Calculated properties

At the DFT (r2SCAN) level, Co1 Pd1 Sn4 in No. 166 (remark: metallic, and in good metals electrons carry most of the heat) shows a Pugh's ratio B/G of 2.70, a vl of 4.13 km/s, a shear sound velocity of 2.06 km/s, a mean acoustic wave velocity of 2.31 km/s, a characteristic Debye temperature Θ of 249 K and a minimum lattice thermal conductivity of 0.60 W/m·K.

At the DFT (r2SCAN) level, Ba1 Pb1 Zn1 in No. 194 (remark: metallic, and in good metals electrons carry most of the heat) shows a Pugh's ratio B/G of 1.36, a vl of 3.14 km/s, a shear sound velocity of 1.91 km/s, a mean acoustic wave velocity of 2.12 km/s, a characteristic Debye temperature Θ of 196 K and a minimum lattice thermal conductivity of 0.38 W/m·K.

At the DFT (r2SCAN) level, ZrNbCr4 in F-43m (remark: metallic, and in good metals electrons carry most of the heat) shows a Pugh's ratio B/G of 3.00, a vl of 6.43 km/s, a shear sound velocity of 3.09 km/s, a mean acoustic wave velocity of 3.47 km/s, a characteristic Debye temperature Θ of 425 K and a minimum lattice thermal conductivity of 1.2 W/m·K.

According to DFT (r2SCAN), As1 Ru6 V5 in No. 71 (remark: metallic, and in good metals electrons carry most of the heat) has a Pugh's ratio B/G of 2.33, a vl of 6.44 km/s, a shear sound velocity of 3.36 km/s, a mean acoustic wave velocity of 3.76 km/s, a characteristic Debye temperature Θ of 471 K and a minimum lattice thermal conductivity of 1.3 W/m·K.

At the DFT (r2SCAN) level, β-Li3N in P63/mmc shows a Pugh's ratio B/G of 1.43, a vl of 8.97 km/s, a shear sound velocity of 5.39 km/s, a mean acoustic wave velocity of 5.97 km/s, a characteristic Debye temperature Θ of 873 K and a minimum lattice thermal conductivity of 2.7 W/m·K. When Li3N (alpha, hexagonal, P6/mmm) is measured, the Debye temperature is 670 K (single crystal, calorimetric, heat-pulse relaxation calorimetry).

According to DFT (r2SCAN), CdZn2O3 in Cc has a Pugh's ratio B/G of 4.41, a vl of 5.31 km/s, a shear sound velocity of 2.22 km/s, a mean acoustic wave velocity of 2.51 km/s, a characteristic Debye temperature Θ of 317 K and a minimum lattice thermal conductivity of 0.98 W/m·K.

At the DFT (r2SCAN) level, Mn3 Sc2 in No. 64 (remark: metallic, and in good metals electrons carry most of the heat) shows a Pugh's ratio B/G of 1.86, a vl of 4.62 km/s, a shear sound velocity of 2.59 km/s, a mean acoustic wave velocity of 2.88 km/s, a characteristic Debye temperature Θ of 325 K and a minimum lattice thermal conductivity of 0.78 W/m·K.

At the r²SCAN+rVV10 level, CoRh2Te6 in C2/m (remark: metallic, and in good metals electrons carry most of the heat) shows a Pugh's ratio B/G of 2.52, a vl of 3.27 km/s, a shear sound velocity of 1.66 km/s, a mean acoustic wave velocity of 1.87 km/s, a characteristic Debye temperature Θ of 194 K and a minimum lattice thermal conductivity of 0.45 W/m·K.

According to DFT (r2SCAN), G-phase Sc6Ni7Al16 (remark: metallic, and in good metals electrons carry most of the heat) has a Pugh's ratio B/G of 1.51, a vl of 7.40 km/s, a shear sound velocity of 4.39 km/s, a mean acoustic wave velocity of 4.86 km/s, a characteristic Debye temperature Θ of 587 K and a minimum lattice thermal conductivity of 1.5 W/m·K.

At the r²SCAN+rVV10 level, Ag1 K3 Se8 Sn3 in No. 125 shows a Pugh's ratio B/G of 1.79, a vl of 2.92 km/s, a shear sound velocity of 1.65 km/s, a mean acoustic wave velocity of 1.84 km/s, a characteristic Debye temperature Θ of 178 K and a minimum lattice thermal conductivity of 0.37 W/m·K.

At the DFT (r2SCAN) level, Al1 Ba1 Pd2 in No. 166 (remark: metallic, and in good metals electrons carry most of the heat) shows a Pugh's ratio B/G of 2.65, a vl of 3.65 km/s, a shear sound velocity of 1.83 km/s, a mean acoustic wave velocity of 2.05 km/s, a characteristic Debye temperature Θ of 212 K and a minimum lattice thermal conductivity of 0.49 W/m·K.

At the DFT (r2SCAN) level, Ga3 Ir1 La3 Sn2 in No. 189 (remark: metallic, and in good metals electrons carry most of the heat) shows a Pugh's ratio B/G of 1.77, a vl of 3.73 km/s, a shear sound velocity of 2.12 km/s, a mean acoustic wave velocity of 2.35 km/s, a characteristic Debye temperature Θ of 240 K and a minimum lattice thermal conductivity of 0.52 W/m·K.